First-principles data

[LDA] ordered PbSe0.5Te0.5 (space group C2/m): formation energy from the elements = -0.43 eV per atom
[HSE06] Ba2LaRuO6 (space group R-3) (remark: not the ground state): cell length a = 6.061 angstrom, lattice parameter c = 14.64 angstrom, density = 6.532 g/cm³, avg. NN distance rNN = 2.153 angstrom, avg. distance from Ba to its 9 NNs = 2.936 angstrom
[PBEsol] VWMo2Si8 (space group Pmmm): calculated Eg = 0.00 eV
[r2SCAN] Cu2CdSiSeTe3 (space group Cm), -3% uniaxial strain along [100]: strain energy = 5.092 meV/atom, applied uniaxial stress (σ > 0 for tension) = -2.049 GPa
[r2SCAN] VPtGa (space group F-43m), on the lattice of NbPtGa: avg. NN distance rNN = 2.610 angstrom, avg. NN distance at the V site (4 neighbors) = 2.610 angstrom
[r2SCAN] Li3Ti3Ir3SnSi2 (space group Imm2), +1.5% biaxial strain in the (100) plane: strain energy = 6.590 meV/atom, average in-plane stress (tensile positive) = 4.889 GPa
[PBEsol] ordered IrPTe0.5S0.5 (space group P2_1): formation energy from the elements = -0.61 eV per atom
[rev-vdW-DF2] ZrRu2In (space group Fm-3m): formation energy from the elements = -0.35 eV per atom
[HSEsol] Pt5Sn (space group P-62m): minimum optical phonon frequency ω_min at the Γ point (imaginary modes negative) = 39.45 1/cm
[PBEsol] Ba3TiSn2O9 (space group P-3m1): calculated Eg = 2.69 eV
[HSE06] LiAgO2 (space group C2/m): avg. NN distance at the Li site (6 neighbors) = 2.197 angstrom
[PBEsol] Ti5Fe (space group P4/mmm): bulk modulus B = 134 GPa
[LDA+U] lead metatantalate (space group C2/m): me* = 0.89 m_e
[HSE06] Si5Ge (space group I-4m2): calculated Eg = 1.14 eV
[Stillinger-Weber (force field)] ordered HgSe0.6Te0.4 (space group Imm2): isotropic shear modulus μ (Hill approximation) = 16.61 GPa, modulus of elasticity (Hill average) = 44.62 GPa, Hill-averaged Poisson ratio = 0.343, speed of sound (longitudinal, polycrystalline) = 2.912 km/s, shear sound speed (polycrystalline) = 1.423 km/s, Debye temperature from elastic constants = 152.7 K
[MACE-MPA-0 (machine-learned potential)] CaLaPdAu (space group F-43m): minimum optical phonon frequency ω_min at the Γ point (imaginary modes negative) = 41.06 1/cm
[MS1] RbK4AuBi2 (space group R-3m): average volume per atom = 40.4 Å³ per atom
[LDA] InBiSe (space group P2_1/m): average volume per atom = 30.5 Å³ per atom
[SOGGA] RaPbSe2 (space group R-3m): average volume per atom = 32.8 Å³ per atom
[HSE06] CsCl-type strontium telluride (space group Pm-3m): calculated minimum direct band gap = 1.078 eV [measured: SrTe (Fm-3m): smallest direct gap = 3.6 eV (optical spectroscopy)]
[PET-MAD-S 1.6+D3(BJ) (machine-learned potential)] cubic BaZrO3 (space group Pm-3m), -2% uniaxial strain along [001]: average volume per atom = 14.5 Å³ per atom [measured: unstrained BaZrO3 (Pm-3m): volume = 14.73 Å³/atom (diffraction)]
[HSE06] Ti2TaB6 (space group P6/mmm) (remark: doubtful: it includes the strain energy of another functional's geometry): formation energy from the elements = -1.05 eV per atom
[rev-vdW-DF2] CrGe (space group P213), +0.5% biaxial strain in the (001) plane: near-Fermi-level density of states (DOS, window half-width ≈ 0.2 eV) = 0.996 states/eV per atom, spin polarization P close to the Fermi level = 40.78 %, largest local magnetic moment (spin contribution) = 1.013 μB
[PBEsol] CsCdGaCl6 (space group P312), on the lattice of CsPbGaCl6: minimum optical phonon frequency ω_min at the Γ point (imaginary modes negative) = 38.20 1/cm, direction-averaged optical dielectric constant = 2.785, directionally averaged long-wavelength refractive index = 1.669, double refraction (ne − no) = -0.148